DFT results

Calculations on Mn5Al3 (space group Im-3m) with MACE-MPA-0 (machine-learned potential) (remark: without LO-TO splitting) yield a top optical phonon of 326 cm⁻¹.
Calculations on RhNi3Zn4 (space group P4/mmm) with HSE06 (remark: without LO-TO splitting) yield a top optical phonon of 265 cm⁻¹.
With CHGNet 0.3.0 (machine-learned potential), we obtain for Hf3BN2 (space group Immm) (-2.25% biaxial strain in the (001) plane, other dimensions held) (remark: without LO-TO splitting) a top optical phonon of 549 cm⁻¹.
With LDA, we obtain for TiNb3 (space group Fm-3m) (remark: without LO-TO splitting) a top optical phonon of 223 cm⁻¹.
With HSE06, we obtain for Ti2TaNbGe2 (space group P-4m2) (remark: without LO-TO splitting) a top optical phonon of 301 cm⁻¹.
Calculations on infinite-layer CaCuO2 (+1.5% uniaxial strain along [110], other dimensions held) with PET-MAD-S 1.6 (machine-learned potential) (remark: without LO-TO splitting) yield a top optical phonon of 567 cm⁻¹. In the lab, CaCuO2 (infinite-layer, P4/mmm) shows a highest zone-centre phonon of 573 cm⁻¹ (film, 300 K, infrared reflectivity).
Calculations on RbNbSe3 (space group Cmc21) (+2% biaxial strain in the (001) plane, other dimensions held) with r²SCAN (remark: without LO-TO splitting) yield a top optical phonon of 324 cm⁻¹.
Calculations on Cd3Al3Bi3SeS2 (space group Cm) with PET-OMat-S (machine-learned potential) (remark: without LO-TO splitting) yield a top optical phonon of 385 cm⁻¹.
With HISS, we obtain for NaBHfO4 (space group I-4) (remark: without LO-TO splitting) a top optical phonon of 982 cm⁻¹.
Calculations on luzonite-type In0.25Ga0.75As with SG4 (remark: without LO-TO splitting) yield a top optical phonon of 252 cm⁻¹.
Calculations on Li2CdI4 (space group P-42m) with r²SCAN (remark: without LO-TO splitting) yield a top optical phonon of 297 cm⁻¹.
With PBEsol, we obtain for NaBaSb (space group F-43m) (remark: without LO-TO splitting) a top optical phonon of 129 cm⁻¹.
Calculations on NOClF4 (space group I4cm) (at 1.5 GPa) with r2SCAN+D3(BJ) (remark: without LO-TO splitting) yield a top optical phonon of 2289 cm⁻¹.
With r²SCAN, we obtain for B2PAs (space group I-42d) (remark: without LO-TO splitting) a top optical phonon of 792 cm⁻¹.
With PBEsol, we obtain for Mg3Zn3S2Te4 (space group P3m1) (on the lattice of Cd3Zn3S2Te4) (remark: without LO-TO splitting) a top optical phonon of 360 cm⁻¹.
With PET-OMAD-S (machine-learned potential), we obtain for Hf2NbSi (space group P4/mmm) (remark: without LO-TO splitting) a top optical phonon of 267 cm⁻¹.
With PET-OMAD-S (machine-learned potential), we obtain for Ta2Si (space group I4/mcm) (+1.5% biaxial strain in the (001) plane) (remark: without LO-TO splitting) a top optical phonon of 425 cm⁻¹.
With PBEsol, we obtain for V2MoO8 (space group Cmm2) (-0.75% uniaxial strain along [010]) (remark: without LO-TO splitting) a top optical phonon of 976 cm⁻¹.
With PET-OMAD-S (machine-learned potential), we obtain for ordered Ge0.75Sn0.25O2 (space group P2/m) (remark: without LO-TO splitting) a top optical phonon of 790 cm⁻¹.
With SevenNet-l3i5 (machine-learned potential), we obtain for NiPtCuAl (space group Pmmm) (on the lattice of AgPtCuAl) (remark: without LO-TO splitting) a top optical phonon of 234 cm⁻¹.
With HSE06+D3, we obtain for beta-InSe (+2% uniaxial strain along [1-100]) (remark: without LO-TO splitting) a top optical phonon of 227 cm⁻¹. Experiment gives unstrained InSe (P63/mmc) a highest zone-centre phonon of 227 cm⁻¹ (micro-Raman at room temperature).
Calculations on CdInGaSe2Te2 (space group C2) (at 4 GPa) with r2SCAN+D4 (remark: without LO-TO splitting) yield a top optical phonon of 253 cm⁻¹.
Calculations on argutite (GeO2) (+1.5% shear strain between [001] and [110]) with r²SCAN (remark: without LO-TO splitting) yield a top optical phonon of 855 cm⁻¹. In the lab, unstrained GeO2 (rutile-type, P42/mnm) shows a highest zone-centre phonon of 873 cm⁻¹ (300 K, micro-Raman spectroscopy).
With PET-MAD-S 1.6 (machine-learned potential), we obtain for MgSnAs2 (space group Pna2_1) (on the lattice of MgGeAs2) (remark: without LO-TO splitting) a top optical phonon of 344 cm⁻¹.
Calculations on La2PtTe (space group R-3m) with optB88-vdW (remark: without LO-TO splitting) yield a top optical phonon of 138 cm⁻¹.
With SevenNet-l3i5 (machine-learned potential), we obtain for AgAl3As2Se2 (space group P-4m2) (remark: without LO-TO splitting) a top optical phonon of 374 cm⁻¹.
Calculations on B20 NiSi (space group P213) (-1% biaxial strain in the (001) plane) with r²SCAN (remark: without LO-TO splitting) yield a top optical phonon of 395 cm⁻¹. Experiment gives NiSi (Pnma) a highest zone-centre phonon of 398 cm⁻¹ (film, Raman scattering at room temperature).
With PET-MAD-S 1.6+D3(BJ) (machine-learned potential), we obtain for LaFBr2 (space group P6_3/mmc) (-0.75% uniaxial strain along [11-20]) (remark: without LO-TO splitting) a top optical phonon of 308 cm⁻¹.
With MACE-MPA-0 (machine-learned potential), we obtain for ScTaN2O (space group Ima2) (remark: doubtful; without LO-TO splitting) a top optical phonon of 901 cm⁻¹.
With PBEsol, we obtain for GaB3N4 (space group Pm) (remark: without LO-TO splitting) a top optical phonon of 1224 cm⁻¹.
Calculations on MnCuZn6 (space group P4/mmm) (+1% biaxial strain in the (001) plane) with HSE06 (remark: without LO-TO splitting) yield a top optical phonon of 205 cm⁻¹.
Calculations on TaTiWMo (space group P4mm) with PBEsol (remark: without LO-TO splitting) yield a top optical phonon of 286 cm⁻¹.